First-principles data

[DFT (LDA)] ordered Zr0.5Ti0.5CoSb (P-4m2): elastic constant C13 = 90.03 GPa, elastic constant C33 = 304.3 GPa, elastic constant C44 = 68.85 GPa, ν_VRH = 0.279, polycrystalline longitudinal sound velocity = 5.786 km/s, transverse wave speed c_T in a polycrystalline solid = 3.202 km/s
[DFT (PBE)] HfSnSi2O8 (I-4m2), +1.5% shear strain between [100] and [001] (remark: without LO-TO splitting): ω_max(Γ) = 970 cm⁻¹
[DFT (PBE)] Ba2PbHf3O9 (P4/mmm): formation energy from the elements = -3.12 eV atom⁻¹
[GW (G₀W₀@PBE)] GeO2 (Pa-3): theoretical direct band gap = 1.677 eV; vs experimental value: GeO2 (rutile, P42/mnm): optical gap = 5.35 eV (direct-allowed transition)
[hybrid DFT (HSE06)] ordered CsSn0.5Ge0.5I3 (P4/m), -3% strain applied along the [001] axis (remark: doubtful: it includes the strain energy of another functional's geometry): ΔE vs. the undeformed cell = 14.24 meV/atom
[DFT (PBEsol)] fluorite TiO2 (Fm-3m): formation energy from the elements = -2.91 eV atom⁻¹; vs experimental value: TiO2 (phase not stated): formation enthalpy = -944.7 kJ/mol (298 K)
[DFT (PBE)] Sb2Te3, free-standing 2D crystal: a-axis length = 4.314 Å, mean NN distance = 3.053 Å, vertical distance between the top and bottom atoms = 7.406 Å, shortest bond length from Sb to its first coordination sphere = 3.018 Å, maximum distance from Sb to its first-shell neighbors = 3.194 Å
[DFT (LDA)] AlSb (F-43m): ε(0) = 13.1; vs experimental value: static permittivity = 11 (zincblende)
[PET-OMat-S (machine-learned potential)] Co2PtNi2 (R-3m), +1.6% biaxial strain in the (0001) plane: volume per atom = 12.4 A^3/atom
[PBE+D3] CsICl2 (R-3m) (remark: without LO-TO splitting): ω_max(Γ) = 248 cm⁻¹
[DFT (PBEsol)] LaIr5 (P6/mmm): volume per atom = 17.5 A^3/atom; vs experimental value: volume = 17.63 Å³/atom (diffraction)
[PBE+D3(BJ)] ordered W0.75Mo0.25S2 (P-6m2), biaxially strained by -1.5% in the (0001) plane: out-of-plane strain ε_⊥ for the (0001) orientation = 0.505 %
[DFT (PBEsol)] gamma-Ca3P2O8: formation energy from the elements = -2.98 eV atom⁻¹; vs experimental value: Ca3P2O8 (phase not stated): formation enthalpy = -986.2 kcal/mol, or -3.29 eV/atom (298 K)
[DFT (PBEsol)] ordered Hf0.5Ti0.5N (P4/mmm), sheared by +3% between the [110] and [001] axes: density of states N(E) averaged over approximately E_F ± 0.4 eV = 0.373 states/eV per atom
[DFT (PBE)] As2O3 (P-3m1): orientationally averaged effective hole mass (harmonic average) = 0.917 m₀
[MACE-MPA-0+D3(BJ) (machine-learned potential)] tetragonal BaTiO3 (P4mm): volume per atom = 13.0 A^3/atom; vs experimental value: volume = 12.86 Å³/atom (diffraction)
[PET-OMat-S (machine-learned potential)] Ni3Ag3Al2 (Pmm2), +1% biaxial strain in the (001) plane: ΔE vs. the undeformed cell = 1.292 meV/atom, direction-averaged in-plane stress σ_ip (positive for tension) = 1.453 GPa
[rev-vdW-DF2] ordered VW0.5Mo0.5Te4 (Pmm2): formation energy from the elements = -0.21 eV atom⁻¹
[DFT (PBEsol)] ordered Zr0.5Ti1.5VN3 (Pmm2), biaxially strained by +0.8% in the (001) plane: a-axis length = 3.015 Å, b lattice parameter = 4.279 Å, unit-cell edge length c = 8.918 Å, ρ_calc = 6.073 g cm⁻³, mean NN distance = 2.085 Å, shortest bond length from N to its first coordination sphere = 2.034 Å
[SevenNet-l3i5 (machine-learned potential)] ordered Sr2Hg0.5Cd0.5Ge (R-3m), biaxially strained by -3% in the (11-20) plane: ΔE vs. the undeformed cell = 10.27 meV/atom, direction-averaged in-plane stress σ_ip (positive for tension) = -1.964 GPa
[DFT (LDA)] ordered InP0.5Sb0.5 (R3m), biaxially strained by +2% in the (0001) plane (remark: doubtful): density of states N(E) averaged over approximately E_F ± 0.2 eV = 0.075 states/eV per atom
[r²SCAN+rVV10] Pb2TiSnO6 (P4/mmm) (remark: doubtful): electron effective mass = 0.76 m₀
[AM05] ordered W0.5Mo0.5Si2 (P2): volume per atom = 13.2 A^3/atom
[DFT (LDA)] paraelectric LiNbO3 (R-3c), at 3 GPa: electron effective mass = 0.58 m₀